Crystal & Space group & System & Functional & Result & measured \\
\hline
ordered GaTe$_{0.5}$Se$_{0.5}$ & - & ultrathin sheet & GGA-PBE & frequency of the lowest Γ-point optical mode (negative values denote imaginary frequencies) 48.14 cm⁻¹ & - \\
orthorhombic MnFePt$_{2}$ intermetallic & Pmmm & -1.6% uniaxial strain along [010] & GGA-PBE & mean atomic volume 14.2 Å³ per atom & - \\
orthorhombic LiNi$_{3}$Cu$_{3}$Sn intermetallic & Amm2 & - & MACE-MPA-0 (machine-learned potential) & mean atomic volume 12.7 Å³ per atom & - \\
monoclinic vanadium tantalum niobium oxide (VTa$_{2}$NbO$_{8}$) & Pm & - & GGA-PBEsol & formation energy from the elements -2.65 eV per atom & - \\
trigonal cadmium magnesium selenide (Cd$_{2}$MgSe$_{3}$) & P3m1 & +1.5% uniaxial strain along [1-100] & GGA-PBEsol & mean atomic volume 27.5 Å³ per atom & - \\
rhombohedral zinc lead sulfide (ZnPbS$_{2}$) & R-3m & - & WC & mean atomic volume 20.5 Å³ per atom & - \\
SnSi5C6 & P31m & - & GGA-PBEsol & formation energy from the elements -0.07 eV per atom & - \\
cadmium bromide (CdBr$_{2}$) & - & ultrathin sheet, on the lattice of CdCl2 & revPBE+D3(BJ) & theoretical direct gap E$_{g}$,dir 3.404 eV & - \\
SnHfO3 & Pm-3m & at 3 GPa & GGA-PBE & conduction-band effective mass 0.25 m_e & - \\
monoclinic SnHfSiO$_{6}$ & P2 & +2% uniaxial strain along [010], other dimensions held & GGA-PBEsol & E$_{strain}$ 2.532 meV per atom; σ (uniaxial, tension positive) 2.036 GPa & - \\
cubic Co & I-43m & - & GGA-PBE & mean atomic volume 11.1 Å³ per atom & Co (Fm-3m): volume = 11.13 Å³/atom (diffraction) \\
InAlNSb & Cm & -1% biaxial strain in the (010) plane & GGA-PBEsol & direction-averaged in-plane stress σ$_{ip}$ (positive for tension) -0.880 GPa & - \\
rhombohedral C & R-3 & - & non-SCC DFTB (tight binding) & theoretical direct gap E$_{g}$,dir 6.827 eV & C (diamond, Fd-3m): smallest direct gap = 7.02 eV (single crystal, 295 K, type IIb, optical) \\
monoclinic sodium antimonide (NaSb) & P2$_{1}$/c & -1.6% biaxial strain in the (100) plane & GGA-PBEsol & conduction-band effective mass 0.24 m_e & - \\
tetragonal rubidium manganese fluoride (Rb$_{3}$MnF$_{6}$) & I4/mmm & - & PBE+U & mean atomic volume 19.3 Å³ per atom & - \\
trigonal magnesium zinc cadmium oxide (MgZn$_{4}$CdO$_{6}$) & P3m1 & - & GGA-PBE & theoretical band gap E$_{g}$ 0.43 eV & - \\